{"compound": "Sc4GeS3", "space_group": "C2/m, #12", "method": "r2SCAN+rVV10", "mean atomic volume [Å³/atom]": 18.4}
{"compound": "Hf4C3N", "space_group": "R-3m, #166", "method": "r2SCAN+rVV10", "mean atomic volume [Å³/atom]": 12.2}
{"compound": "ZnIn2SnAs4", "space_group": "I-42m, #121", "method": "HSE06+D3", "mean atomic volume [Å³/atom]": 25.9}
{"compound": "PbZrO4", "space_group": "I41/a", "method": "r²SCAN", "mean atomic volume [Å³/atom]": 12.2}
{"compound": "ErNbN2", "space_group": "P63/mmc, #194", "method": "r²SCAN", "mean atomic volume [Å³/atom]": 11.9}
{"compound": "Pd3CuAl", "space_group": "Cmcm, #63", "method": "r²SCAN", "mean atomic volume [Å³/atom]": 13.8}
{"compound": "MoTe16Se7O56", "space_group": "Cm, #8", "method": "HSE06+D3", "mean atomic volume [Å³/atom]": 15.1}
{"compound": "Zr16C", "space_group": "P-3m1, #164", "system": "no spin", "method": "r²SCAN", "mean atomic volume [Å³/atom]": 22.6}
{"compound": "FeRh3Al4", "space_group": "P4/mmm, #123", "method": "r²SCAN", "mean atomic volume [Å³/atom]": 12.9}
{"compound": "Gd7LuMo12O48", "space_group": "Cm, #8", "method": "r²SCAN", "mean atomic volume [Å³/atom]": 17.2}
{"compound": "Li5Hg2Sn", "space_group": "I4/mmm, #139", "method": "r2SCAN+rVV10", "mean atomic volume [Å³/atom]": 17.6}
{"compound": "inverse spinel magnesium gallium oxide", "space_group": "Imma, #74", "method": "r²SCAN", "mean atomic volume [Å³/atom]": 10.1}
{"compound": "Nb2O5 (diniobium pentoxide)", "space_group": "C2, #5", "method": "r²SCAN", "mean atomic volume [Å³/atom]": 11.3, "experiment": "Nb2O5 (C2/c): volume 11.91 Å³/atom (diffraction)"}
{"compound": "CoCuSb2", "space_group": "P-3m1", "method": "r²SCAN", "mean atomic volume [Å³/atom]": 17.9}
{"compound": "Ag16RhSn7Te8S16", "space_group": "P1, #1", "method": "r2SCAN+rVV10", "mean atomic volume [Å³/atom]": 25.9}
{"compound": "YAu2", "space_group": "I4/mmm, #139", "method": "r²SCAN", "mean atomic volume [Å³/atom]": 20.9}
{"compound": "AgSn4", "space_group": "Ccce, #68", "method": "r²SCAN", "mean atomic volume [Å³/atom]": 25.7}
{"compound": "Ni5ZnGa2", "space_group": "Cmmm, #65", "method": "r²SCAN", "mean atomic volume [Å³/atom]": 11.4}
{"compound": "Sc4NiIr2", "space_group": "R-3m, #166", "method": "r²SCAN", "mean atomic volume [Å³/atom]": 18.3}
{"compound": "Mg5VO6", "space_group": "C2/m, #12", "method": "r2SCAN+U", "mean atomic volume [Å³/atom]": 9.5}
{"compound": "Ni2NbBO6", "space_group": "Pnma", "method": "HSE", "mean atomic volume [Å³/atom]": 9.7, "experiment": "volume 9.73 Å³/atom (diffraction)"}
{"compound": "Sm3Au3Sb4", "space_group": "I-43d, #220", "method": "r2SCANh", "mean atomic volume [Å³/atom]": 24.9}
{"compound": "ordered Y2Hf1.875Zr0.125O7", "space_group": "R-3m, #166", "method": "r²SCAN", "mean atomic volume [Å³/atom]": 13.0}
{"compound": "NbReSi", "space_group": "Ima2, #46", "method": "r²SCAN", "mean atomic volume [Å³/atom]": 15.0}